- Ba<sub>2</sub>SrV<sub>2</sub>O<sub>8</sub> [R3m]: PBE+U unit-cell edge length a 5.824 Å, c 21.04 Å
- ordered Sn<sub>0.4</sub>Ge<sub>0.6</sub>Te [Cm], +0.8% biaxial strain in the (001) plane: PBE+rVV10L theoretical E<sub>gap</sub> 0.31 eV
- Ti<sub>3</sub>C<sub>2</sub>Ge [P6<sub>3</sub>/mmc]: r²SCAN unit-cell edge length a 3.089 Å, c 17.82 Å, D<sub>calc</sub> 5.418 g/cc, ⟨d<sub>NN</sub>⟩ 2.215 Å, shortest center-to-vertex distance in the Ge coordination polyhedron 2.747 Å, maximum distance from Ge to its first-shell neighbors 3.089 Å; vs experimental value: a = 3.07, c = 17.76 Å, density = 5.55 g/cm³
- SnSiGe2 [I-42d], -1.5% biaxial strain in the (001) plane: PBEsol orientationally averaged effective hole mass (harmonic average) 0.070 m_e, E<sub>strained</sub> − E<sub>unstrained</sub> 4.268 meV atom⁻¹, average in-plane stress (σ<sub>xx</sub> + σ<sub>yy</sub>)/2 (tensile > 0) -1.818 GPa
- ScAlO3 [R3c], +1.5% biaxial strain in the (0001) plane: HSEsol theoretical direct band gap 6.643 eV
- CrTaO<sub>4</sub> [I4<sub>1</sub>md]: HSE06 theoretical E<sub>gap</sub> 3.74 eV; vs experimental value: CrTaO4 (alloy, P42/mnm): band gap = 2.82 eV (UV-vis diffuse reflectance)
- Al<sub>4</sub>PN<sub>3</sub> [Cm]: optB88-vdW polycrystalline P-wave velocity 9.311 km/s, polycrystalline transverse sound velocity 5.313 km/s, θ<sub>D</sub>^el 746.9 K
- full-Heusler Co<sub>2</sub>FeAl: r²SCAN (remark: doubtful) density of states within about 0.2 eV of the Fermi energy 0.275 states/eV per atom, spin polarization near E<sub>F</sub> 34.36 %
- LiZnNbO<sub>4</sub> [P4<sub>1</sub>22], +0.5% biaxial strain in the (100) plane: PBEsol E<sub>strained</sub> − E<sub>unstrained</sub> 0.243 meV atom⁻¹, average in-plane stress (σ<sub>xx</sub> + σ<sub>yy</sub>)/2 (tensile > 0) 1.046 GPa
- CoSb2Te4, sheet: PBEsol WF 4.14 eV
- MgCd3Zn2S6 [P3m1]: PET-OMat-S+D3(BJ) (machine-learned potential) V/N 22.7 Å3/atom
- ordered Ga<sub>0.5</sub>Al<sub>0.5</sub>Sb [R3m], -0.75% uniaxial strain along [0001]: LDA (remark: without LO-TO splitting) highest Γ-point phonon frequency 328 cm⁻¹
- HfSeTe, sheet: PBEsol in-plane ⟨Y<sub>2D</sub>⟩ 49.17 N/m
- KZnP [P6<sub>3</sub>/mmc], -1% biaxial strain in the (0001) plane: PBE strain perpendicular to the (0001) plane 0.461 %
- PbSi<sub>4</sub>C<sub>5</sub> [R3m]: GFN1-xTB (tight binding) V/N 12.3 Å3/atom
- TaNbCo6 [P-6m2]: SCAN V/N 11.5 Å3/atom